Computed values

tantalum(IV) selenide (TaSe₂) (space group Pa3̄, No. 205)
functional: PBE+D3(BJ)
volume per atom: 21.1 Å³/atom
measured: TaSe2 (P63/mmc): volume = 21.75 Å³/atom (diffraction)